{"compound": "Mo₂NbTi₂(11-20) surface", "space_group": "R-3m", "method": "the study of adsorption in BEEF-vdW (on RPBE's structures)", "BEEF-vdW ensemble spread of the H* binding energy [eV]": 0.05}
{"compound": "BaCdS₂", "space_group": "Pnma", "method": "a hybrid's calculation of manganese's light (HSE06 ΔSCF on r2SCAN+U's structure, scaled to measurement)", "Mn²⁺ emission energy [eV]": 2.149}
{"compound": "KLi2SbS4", "space_group": "I-42m", "method": "HSE06", "calculated direct gap Eg^dir [eV]": 3.24}
{"compound": "ClINbS₂", "space_group": "P-1", "system": "Zr on the Nb site", "method": "the study of a defect (r2SCAN+rVV10, against HSE06's band edges)", "energy of formation of the defect with the Fermi energy at the gap centre, in the growth limit that favours it [eV]": 0.46}
{"compound": "AgCuIn2Sn2S8", "space_group": "Imm2", "system": "(110) surface", "method": "r2SCAN+rVV10", "remark": "may be polar", "γ_surf [J/m2]": 0.59}
{"compound": "CrOs₃", "space_group": "P6₃/mmc", "method": "r2SCAN", "density ρ [g/cm^3]": 19.11, "decomposition energy (negative if stable) [meV per atom]": 60, "cohesive energy [eV per atom]": 6.90, "density of states at the Fermi level [per eV per atom]": 0.83}
{"compound": "La2RhAu", "space_group": "P21/m", "method": "r2SCAN", "calculated Eg [eV]": 0.00}
{"compound": "Ir₂O₆Th", "space_group": "P-31m", "method": "r2SCAN", "remark": "the magnetic order is undecided", "largest site-resolved magnetic moment [Bohr magnetons]": 0.48, "saturation magnetization [T]": 0.20, "absolute value of the spin polarization at EF [%]": 100, "lowest energy among non-FM spin configurations, referenced to FM [meV per magnetic atom]": 6}
{"compound": "La₄SbSn₂", "space_group": "I-42d", "method": "r2SCAN", "remark": "the magnetic order is undecided", "net magnetic moment μ [μ_B/atom]": 0.10}
{"compound": "GaLiN₂Sr", "space_group": "P2₁/c", "experiment": "GaLiN2Sr (C2/m): volume 13.00 Å³/atom (diffraction)", "method": "r2SCAN", "V/N [Å^3/atom]": 13.1}
{"compound": "O₉Ru₂Sr₄", "space_group": "P321", "method": "r2SCAN", "compression modulus [GPa]": 95}
{"compound": "KV3O7", "space_group": "Pmmn", "method": "r2SCAN+U", "V/N [Å^3/atom]": 14.6}
{"compound": "NbPtTe₅", "space_group": "Cmcm", "method": "r2SCAN+rVV10", "ΔHf [eV per atom]": -0.44}
{"compound": "NbSi₂Zr₂(0 0 1) surface", "space_group": "P4/mbm", "system": "slab: large", "method": "BEEF-vdW, on RPBE's structures", "H adsorption energy (BEEF-vdW) [eV]": -1.06}
{"compound": "diopside (CaMgSi2O6)", "space_group": "C2/c", "experiment": "volume 10.97 Å³/atom (diffraction)", "method": "r2SCAN+U", "V/N [Å^3/atom]": 11.0}
{"compound": "CaIn₂O₄", "space_group": "Fd-3m", "method": "r2SCAN", "density ρ [g/cm^3]": 5.55, "decomposition energy (negative if stable) [meV per atom]": 15, "cohesive energy [eV per atom]": 4.84}